First-principles data

According to r²SCAN, the (001) surface of CrLaF₆ (space group No. 225) (film 8.4 angstroms in thickness) has a surface energy of 0.55 J/m².
According to PBEsol, Ir₃MoZr₄ (space group No. 139) has a density of states within about 0.4 eV of the Fermi level of 0.493 states/eV per atom.
At the PBEsol level, AuPt₃As₈ (space group No. 148) shows a density of states within about 0.4 eV of the Fermi level of 0.304 states/eV per atom.
At the r²SCAN level, the (100) surface of Al₃ZnTi₂ (space group No. 65) (film 5.8 angstroms in thickness) shows a density of states within about 0.2 eV of the Fermi level of 0.667 states/eV per atom.
According to PBE0, HgCr₂O₄ (mercury chromite) (space group No. 141) has a theoretical widest gap near the Fermi level of 3.552 eV, a theoretical gap between filled and empty levels of 3.552 eV and a largest spin moment on one atom of 2.483 μB. Experiment gives HgCr2O4 (Fd-3m) an ordered moment of 1.74 μB (for Cr, assuming a single magnetic phase, at a low temperature, by neutron diffraction, on a polycrystal).
According to HSE06, Sn₆GeSi₅ (space group No. 6) has a density of states within about 0.4 eV of the Fermi level of 0.029 states/eV per atom.
At the r²SCAN level, scheelite scandium vanadate shows an energy of formation of -3.12 eV per atom.
According to HSE06, Bi2Te3-type indium(III) telluride (space group No. 166) has a density of states within about 0.4 eV of the Fermi level of 0.220 states/eV per atom.
According to PBEsol, Nb12SeS3 (space group Fm-3) has a density of states within about 0.4 eV of the Fermi level of 0.556 states/eV per atom.
According to r2SCAN+rVV10, Al₂CuNi₃Hf₂ (space group No. 156) has an energy of formation of -0.59 eV per atom.
According to r²SCAN, HgMg3Te4 (space group Cm) has a hole mass (harmonic mean over directions) of 0.252 m_e.
At the HSE03 level, the (010) surface of ordered Ga₀.₂Al₀.₈P₀.₄Sb₀.₆ (space group No. 8) (film 6.2 angstroms in thickness) (remark: doubtful: it includes the strain energy of another functional's geometry) shows a surface energy of 0.69 J/m².
According to MACE-MPA-0 (machine-learned potential), a Li dopant on a Ni site (LiNi) in AuNi₄Hf (space group No. 216) (1 of 16 replaced) has a substitution energy of 0.34 eV.
According to MACE-MPA-0 (machine-learned potential), a Ga dopant on an Au site (GaAu) (site 4 of 5) in InAu₁₂Mg₃ (space group No. 123) (1 of 24 replaced) has a substitution energy of 0.05 eV.
At the r²SCAN level, neutral Sr on the Ga site (SrGa) in GaSr₃O (space group No. 221) (40 atoms per supercell) shows a density of states within about 0.4 eV of the Fermi level of 0.564 states/eV per atom.
At the mBEEF level, the (100) surface of SrTeF6 (space group C2/m) (8.9 Å film) shows a theoretical smallest direct gap of 5.325 eV.